DFT results

DFT-PBEsol gives MgAl₃ (Cmmm) ((001) biaxial strain, ε = -3%) a cell volume per atom of 16.9 Å³/atom.
DFT-PBEsol predicts that CaPbTi₂O₆ (P4/mmm) (at 2 GPa) has a cell volume per atom of 11.6 Å³/atom.
SCAN gives Au₃As (Pm-3m) a cell volume per atom of 17.5 Å³/atom.
DFT-PBEsol predicts that InGa₂PAs₂ (Imm2) has a cell volume per atom of 23.5 Å³/atom.
BLYP gives InAl₃P₂As₂ (Pmm2) (at 1 GPa) a cell volume per atom of 24.5 Å³/atom.
DFT-r2SCAN gives CdZnO₂ (P3m1) a cell volume per atom of 14.1 Å³/atom.
DFT-PBE predicts that ZrTi₃N₄ (C2/m) has a cell volume per atom of 10.3 Å³/atom.
As measured, Li2AuGa (F-43m) has a volume of 14.81 Å³/atom (diffraction). PET-OMAD-S (machine-learned potential) predicts that Li₂AuGa (F-43m) has a cell volume per atom of 14.4 Å³/atom.
GFN1-xTB (tight binding) predicts that MoSSe (Cm) (remark: doubtful: it relaxed to a cell whose proportions differ from the given one's by over 8%) has a cell volume per atom of 19.0 Å³/atom.
DFT-PBE predicts that Ti₃N₂O₃ (Cm) ((010) biaxial strain, ε = -0.5%) has a cell volume per atom of 11.6 Å³/atom.
DFT-PBE gives Pd₂GeSi (P2₁) a cell volume per atom of 15.9 Å³/atom.
DFT-PBE predicts that In₂GaAlP₄ (P3m1) has a cell volume per atom of 23.6 Å³/atom.
In experiments on Ru (P63/mmc), the volume is 13.55 Å³/atom (diffraction). EAM (force field) predicts that bcc ruthenium metal has a cell volume per atom of 13.4 Å³/atom.
DFT-PBEsol gives NbSi5C6 (P3m1) (+1.6% biaxial strain in the (0001) plane) a cell volume per atom of 11.3 Å³/atom.
DFT-PBE gives MgCdSSe (P3m1) (-1.2% biaxial strain in the (10-10) plane) a cell volume per atom of 26.0 Å³/atom.
DFT-PBE predicts that TlAlSb₂ (P-4m2) has a cell volume per atom of 34.6 Å³/atom.
PW91 predicts that AgLi₂F₃ (Immm) (at 4.5 GPa) has a cell volume per atom of 10.7 Å³/atom.
DFT-r2SCAN gives Ta₂Nb₃N₅ (P-6m2) ((0001) biaxial strain, ε = -0.75%) a cell volume per atom of 10.7 Å³/atom.
MACE-MPA-0 (machine-learned potential) gives zeta-phase Ta₄C₃ a cell volume per atom of 12.3 Å³/atom.
DFT-PBEsol predicts that YAl₃Ga₂N₆ (P3m1) ((0001) biaxial strain, ε = -3.6%) has a cell volume per atom of 9.1 Å³/atom.
DFT-PBEsol gives Sc5InN6 (P-3m1) a cell volume per atom of 11.4 Å³/atom.
In the lab, NaI (Fm-3m) shows a volume of 33.90 Å³/atom (diffraction). SevenNet-l3i5 (machine-learned potential) gives NaI (Fm-3m) a cell volume per atom of 34.9 Å³/atom.
DFT (LDA) gives Pb₅Ge₂Si₅ (P3m1) a cell volume per atom of 26.0 Å³/atom.
DFT-PBE gives Co₇Pd₃ (P3m1) (ε_[1-100] = +1%, uniaxial) a cell volume per atom of 12.5 Å³/atom.
MACE-MPA-0 (machine-learned potential) predicts that YLuAl2O6 (I-42m) has a cell volume per atom of 10.1 Å³/atom.
In experiments on Ni3B (Pnma), the volume is 9.48 Å³/atom (293 K, diffraction). DFT-PBEsol predicts that trinickel boride (Ni₃B) (Pnma) has a cell volume per atom of 9.1 Å³/atom.
PET-MAD-S 1.6 (machine-learned potential) gives VIrSi₂ (Pmc2₁) ((001) biaxial strain, ε = -3%) a cell volume per atom of 13.2 Å³/atom.
PET-OMat-S (machine-learned potential) predicts that Sr₂CuS₃ (P-6) has a cell volume per atom of 31.2 Å³/atom.
DFT-PBE predicts that ZrSi₂O₆ (C222) (ε_[100] = +2%, uniaxial) has a cell volume per atom of 17.5 Å³/atom.
In the lab, unstrained KLi6BiO6 (R-3m) shows a volume of 10.65 Å³/atom (293 K, diffraction). DFT-PBE gives KLi₆BiO₆ (R-3m) (ε_[1-100] = +1.5%, uniaxial) a cell volume per atom of 11.1 Å³/atom.
MACE-MPA-0+D3(BJ) (machine-learned potential) predicts that LaPbAlTiO₆ (F-43m) (ε_[001] = +1%, uniaxial) has a cell volume per atom of 11.6 Å³/atom.
Experiment gives K3Bi (P63/mmc) a volume of 45.17 Å³/atom (diffraction). DFT-PBE gives hexagonal K3Bi (P63/mmc) a cell volume per atom of 43.4 Å³/atom.